DFT results

Compound & Symmetry & Case & Theory & Remark & Result & measured \\
\hline
VMgO$_3$ & #63 & temperature: 300, mass of: Mg, mass: 50.9 & Boltzmann equation in r²SCAN+U, with Mg's mass set to 50.9 & - & mean relative phonon linewidth at 300 K (BTE, r2SCAN+U, one element's mass changed) 2.08 %; fraction of κ$_L$ due to wave-like tunneling at 300 K from the r2SCAN+U Boltzmann transport equation with one element's atomic mass altered 2.78 %; four-phonon scattering fraction for heat-carrying phonons at 300 K (BTE, r2SCAN+U, one element's mass changed) 18.7 %; κ-weighted median phonon MFP at 300 K with mass substitution on one element (Boltzmann transport, r2SCAN with Hubbard U) 68.0 nm & - \\
molybdenum triiodide & #193 & - & r²SCAN+U+rVV10 & without scattering by spins & κ$_{ph}$,a (300 K, r2SCAN+U BTE) 0.48 W m-1 K-1; κ$_{lat}$,b (300 K, BTE, r²SCAN+U) 0.48 W m-1 K-1; lattice thermal conductivity along the c axis at 300 K (BTE, r2SCAN+U) 6.02 W m-1 K-1; r2SCAN+U BTE mean phonon thermal conductivity at 300 K neglecting phonon-isotope scattering 2.40 W m-1 K-1; largest eigenvalue of κ$_{lat}$ (r2SCAN+U, phonon BTE, T = 300 K) 6.02 W m-1 K-1 & - \\
BeCdSe$_2$ & #122 & - & r²SCAN, at 0 K, by one route & - & spontaneous polarization P$_s$ 0 μC cm⁻² & - \\
sodium orthoantimonate & #13 & - & r²SCAN+rVV10 & - & theoretical density 4.42 g cm⁻³; energy relative to competing phases -104 meV/atom; atomisation energy per atom 4.07 eV/atom & - \\
rock salt scandium arsenide & - & - & r²SCAN+rVV10 & - & calculated energy gap 0.00 eV & band gap = 0 eV (metallic, no gap) \\
sphalerite zinc telluride & - & - & r²SCAN with spin-orbit coupling & - & r²SCAN valence-band split-off gap Δ$_{so}$ 0.870 eV; r²SCAN spin-splitting energy ΔE at the VBM 0.000 meV; r2SCAN spin splitting at the conduction band minimum 0.000 meV; r2SCAN k-linear spin-splitting coefficient at the CBM 0.00 eV Å; relative weight of the Rashba component in the r2SCAN conduction-band-edge spin texture 0.00 % & - \\
aluminum monosulfide & #160 & - & G₀W₀@r²SCAN & - & calculated E$_g$^dir (G0W0+SOC) 3.86 eV; smallest vertical gap minus band gap by single-shot GW including spin-orbit effects 1.07 eV & - \\
IrAuTe$_4$ & #10 & - & r²SCAN+rVV10 & - & theoretical density 9.37 g cm⁻³; energy relative to competing phases -23 meV/atom; atomisation energy per atom 3.77 eV/atom; total DOS at the Fermi energy 0.15 per eV per atom & - \\
Sc3Co4P4 & Immm & - & PBEsol & - & atomic volume 12.7 Å³/atom & - \\
CoCrSi$_2$ & #4 & - & r2SCAN & - & formation energy from the elements -0.27 eV/atom & - \\
Ge3Ir2Te3 & R-3 & - & G₀W₀@r²SCAN & - & onset energy of fast electron-initiated impact ionization (G0W0) 4.02 eV; calculated G0W0 band gap used for the impact ionization rates 1.30 eV; hole energy at the onset of rapid impact ionization from G₀W₀ 4.1 eV; G0W0 electron lifetime at 15 eV above the CBM 0.60 fs & - \\
ScIn3S6 & R3 & - & at 0 K, r²SCAN & - & largest clamped electro-optic coefficient 1.32 pm/V; largest clamped electro-optic figure of merit n³r/ε with ε along the field 1.55 pm/V; n³r^S in the optimum orientation 28.6 pm/V & - \\